Mg2NBr (space group P-3m1) / r2SCAN / volume per atom 18.3 A^3/atom
orthorhombic KCN (space group Pmmn) / r2SCAN / computed direct gap E_g^dir 5.91 eV
K2ReI2Cl4 (space group I4/mmm) / r2SCAN+rVV10 / calculated density 3.99 g/cm³ / cohesive energy (E_coh) 3.32 eV atom⁻¹
Na3TcO5 (space group R-3m) / r2SCAN / volume per atom 16.4 A^3/atom
Cu2Cr4TeSe5Cl2 (space group P21) / r2SCAN / formation energy per atom -0.78 eV atom⁻¹
ThIn (space group P213) / PBEsol / volume per atom 28.7 A^3/atom; vs lab value: ThIn (Pbcm): volume 29.22 Å³/atom (diffraction)
CaCu5-type YFe5 (space group P6/mmm) / r2SCAN / maximum magnetic moment on an individual atom 2.78 μ_B / μ_0M 1.58 T / spin polarization ratio at the Fermi energy (absolute value) 65 % / energy advantage of parallel spin alignment over the best alternative arrangement 163 meV per magnetic atom
Cu4TiS4 (space group I-42m) / r2SCAN / formation energy per atom -0.64 eV atom⁻¹
FeMoF6 (space group R-3) / r2SCAN+U / magnetization M 0.25 μB per atom
Mn2O(PO4) (space group C2/c) / r2SCAN+U / volume per atom 11.6 A^3/atom
Tl2Ag2HfSe4 (space group C2/m) / HSE06 / computed energy gap 1.04 eV
LiMgRhSi (space group F-43m) / r2SCAN / shear modulus μ 48 GPa / Young modulus 126 GPa
YAuAl (space group Pnma) / r2SCAN / calculated density 8.35 g/cm³ / energy relative to competing phases -60 meV atom⁻¹ / cohesive energy (E_coh) 4.60 eV atom⁻¹ / N(E_F) 0.51 per eV per atom
LiCuMoO4 (space group I-4) / PBE / calculated density 3.88 g/cm³ / energy relative to competing phases 51 meV atom⁻¹ / cohesive energy (E_coh) 5.11 eV atom⁻¹
BeH2 (space group I-42d) / r2SCAN / calculated density 0.76 g/cm³ / cohesive energy (E_coh) 2.91 eV atom⁻¹; vs lab value: BeH2 (amorphous): density 0.65 g/cm³ (298 K)
CuCl (space group Fm-3m) / r2SCAN+rVV10 / formation energy per atom -0.47 eV atom⁻¹; vs lab value: CuCl (cubic, F-43m): formation enthalpy -136 kJ/mol (298 K)
Hf(OH)N (space group Pnma) / r2SCAN+D4 / formation energy per atom -1.95 eV atom⁻¹
BaPdAl2Sn (space group P4/nmm) / r2SCAN+rVV10 / magnetization M 0.00 μB per atom
KCrO(SO4) (space group C2/c) / r2SCAN+U / formation energy per atom -1.89 eV atom⁻¹
UPS (space group I4mm) / r2SCAN / volume per atom 20.4 A^3/atom; vs lab value: UPS (P4/nmm): volume 19.34 Å³/atom (diffraction)
Cu2CoO3 (space group Pmmn) / PBE+U / formation energy per atom -0.90 eV atom⁻¹
Fe2NiSi2 (space group C2/m) / r2SCAN / magnetization M 0.00 μB per atom
Ra2CdAs2 (space group Pnma) / r2SCAN+rVV10 / bulk modulus K 32 GPa
AgIn5Se8 (space group P-42m) / HSE06 / computed energy gap 1.17 eV; vs lab value: band gap 1.1 eV (polycrystal, UV-vis absorption edge)